Computed values

GFN1-xTB (tight binding) run on ε-cobalt monosilicide, under biaxial strain of +3.6% in the (001) plane, other dimensions fixed (remark: without LO-TO splitting) finished: highest-frequency Γ mode without LO–TO splitting = 357 cm⁻¹; vs experiment: unstrained CoSi (P213): highest zone-centre phonon = 420 cm⁻¹ (single crystal, infrared reflectivity)
DFT-LDA run on Cd3CSe (Pmmm) (remark: without LO-TO splitting) finished: highest-frequency Γ mode without LO–TO splitting = 727 cm⁻¹
PET-OMAD-S (machine-learned potential) run on Cd2Mg6S7Se (Cm) (remark: without LO-TO splitting) finished: highest-frequency Γ mode without LO–TO splitting = 373 cm⁻¹
PET-OMAD-S (machine-learned potential) run on In4PbTe3 (I4/mcm) (remark: without LO-TO splitting) finished: highest-frequency Γ mode without LO–TO splitting = 104 cm⁻¹
DFT (PBE) run on L12 Pt3Sn (Pm-3m), -2.25% (110) biaxial strain (remark: without LO-TO splitting) finished: highest-frequency Γ mode without LO–TO splitting = 175 cm⁻¹
DFT (r2SCAN) run on AgScS2 (R3m) (remark: without LO-TO splitting) finished: highest-frequency Γ mode without LO–TO splitting = 367 cm⁻¹
PET-OMat-S (machine-learned potential) run on SnSi4 (R3m), at the lattice parameters of GeSi4 (remark: without LO-TO splitting) finished: highest-frequency Γ mode without LO–TO splitting = 520 cm⁻¹
EAM (force field) run on Ta4Co7Ni (C2/m) (remark: without LO-TO splitting) finished: highest-frequency Γ mode without LO–TO splitting = 423 cm⁻¹
DFT (PBEsol) run on L12 ScGa3 (Pm-3m) (remark: without LO-TO splitting) finished: highest-frequency Γ mode without LO–TO splitting = 270 cm⁻¹
DFT (PBEsol) run on Sc2ZnPb (P4/mmm), +4.5% uniaxial strain parallel to [100] (remark: without LO-TO splitting) finished: highest-frequency Γ mode without LO–TO splitting = 235 cm⁻¹
DFT (PBE) run on cubic perovskite barium metastannate, -1.2% (110) biaxial strain (remark: without LO-TO splitting) finished: highest-frequency Γ mode without LO–TO splitting = 615 cm⁻¹; vs experiment: BaSnO3 (cubic perovskite, Pm-3m): highest zone-centre phonon = 723 cm⁻¹ (single crystal, LO3 mode, flux-grown, far-IR spectroscopy)
PET-OMat-S (machine-learned potential) run on strontium tin oxide (Imma), -3% (001) biaxial strain (remark: without LO-TO splitting) finished: highest-frequency Γ mode without LO–TO splitting = 740 cm⁻¹
MACE-MPA-0+D3(BJ) (machine-learned potential) run on BaBrI (F-43m), under 8 GPa pressure (remark: without LO-TO splitting) finished: highest-frequency Γ mode without LO–TO splitting = 133 cm⁻¹
PET-OMAD-S+D3(BJ) (machine-learned potential) run on GeSi7C8 (Pm) (remark: without LO-TO splitting) finished: highest-frequency Γ mode without LO–TO splitting = 901 cm⁻¹
Stillinger-Weber (force field) run on Hg3Zn3STe5 (P3m1) (remark: without LO-TO splitting) finished: highest-frequency Γ mode without LO–TO splitting = 374 cm⁻¹
PET-OMAD-S (machine-learned potential) run on B2 NiAl (Pm-3m), -1% uniaxial strain along [111] (remark: without LO-TO splitting) finished: highest-frequency Γ mode without LO–TO splitting = 313 cm⁻¹
MACE-MPA-0 (machine-learned potential) run on GaB2N2P (P3m1) (remark: without LO-TO splitting) finished: highest-frequency Γ mode without LO–TO splitting = 962 cm⁻¹
DFT (PBEsol) run on γ-SnF2 (P41212) (remark: without LO-TO splitting) finished: highest-frequency Γ mode without LO–TO splitting = 413 cm⁻¹
PET-OMAD-S (machine-learned potential) run on RhCu3 (Cmmm), +1.5% (001) biaxial strain (remark: without LO-TO splitting) finished: highest-frequency Γ mode without LO–TO splitting = 260 cm⁻¹
SevenNet-l3i5+D3(BJ) (machine-learned potential) run on ZnAl2SnO6 (P-3m1) (remark: without LO-TO splitting) finished: highest-frequency Γ mode without LO–TO splitting = 878 cm⁻¹
PET-OMAD-S (machine-learned potential) run on B2 ruthenium monoaluminide (Pm-3m) (remark: without LO-TO splitting) finished: highest-frequency Γ mode without LO–TO splitting = 317 cm⁻¹
RPBE run on CsAu3Se2 (P-3m1), -2.25% biaxial strain in the (10-10) plane (remark: without LO-TO splitting) finished: highest-frequency Γ mode without LO–TO splitting = 233 cm⁻¹
PET-OMat-S (machine-learned potential) run on Zn2CrGe2 (Imm2) (remark: without LO-TO splitting) finished: highest-frequency Γ mode without LO–TO splitting = 252 cm⁻¹
DFT (r2SCAN) run on NaBeSb (P63/mmc), -0.8% (0001) biaxial strain (remark: without LO-TO splitting) finished: highest-frequency Γ mode without LO–TO splitting = 550 cm⁻¹
r²SCAN+rVV10 run on wurtzite indium monoantimonide (remark: without LO-TO splitting) finished: highest-frequency Γ mode without LO–TO splitting = 179 cm⁻¹; vs experiment: InSb (zincblende, F-43m): highest zone-centre phonon = 179.6 cm⁻¹ (300 K, polarized micro-Raman)
DFT (r2SCAN) run on molybdenum monophosphide (P-6m2), -2% (10-10) biaxial strain (remark: without LO-TO splitting) finished: highest-frequency Γ mode without LO–TO splitting = 429 cm⁻¹; vs experiment: unstrained MoP (P-6m2): highest zone-centre phonon = 409 cm⁻¹ (single crystal, Raman at room temperature)
PET-MAD-S 1.6+D3(BJ) (machine-learned potential) run on Li2Al2Se3Te (C2) (remark: without LO-TO splitting) finished: highest-frequency Γ mode without LO–TO splitting = 385 cm⁻¹
DFT (PBE) run on Ba3SnTi2O9 (P4/mmm) (remark: without LO-TO splitting) finished: highest-frequency Γ mode without LO–TO splitting = 665 cm⁻¹
PET-OMAD-S (machine-learned potential) run on BaMgTe4 (P21/c) (remark: without LO-TO splitting) finished: highest-frequency Γ mode without LO–TO splitting = 240 cm⁻¹
PET-MAD-S 1.6 (machine-learned potential) run on Ag2BiSn (P-6m2) (remark: without LO-TO splitting) finished: highest-frequency Γ mode without LO–TO splitting = 128 cm⁻¹
PBEsol+D3(BJ) run on Ag4OS (P-43m) (remark: without LO-TO splitting) finished: highest-frequency Γ mode without LO–TO splitting = 558 cm⁻¹
DFT (PBE) run on Y3ScMg4 (Im-3m) (remark: without LO-TO splitting) finished: highest-frequency Γ mode without LO–TO splitting = 230 cm⁻¹